## HfCs2I6 (Fm-3m)
DFT-PBE results
cell volume per atom: 48.1 Å^3/atom
measured: volume = 43.46 Å³/atom (diffraction)

## MnNiF5 (Immm)
r2SCAN+U results
formation energy per atom: -2.45 eV per atom

## RuCrCa2O6 (P21/c)
r2SCAN+rVV10 results
total magnetic moment per atom: 0.00 μ_B/atom

## CsCuZnSe2 (I4/m)
DFT-r2SCAN results
cell volume per atom: 27.3 Å^3/atom

## EuAuIn4 (Cmcm)
DFT-r2SCAN results
formation energy per atom: -0.48 eV per atom

## LiCuRu2O6 (Immm)
DFT-r2SCAN results
cell volume per atom: 10.0 Å^3/atom

## CoFeO5P (C2/c), element: Co
PBEsol+U+V (U and V by linear response) results
highest PBEsol+U+V on-site magnetic moment: 3.90 Bohr magnetons

## EuNaO2 (I41/amd)
DFT-PBEsol results
f → unoccupied band transition energy within Hubbard-I: 7.7 eV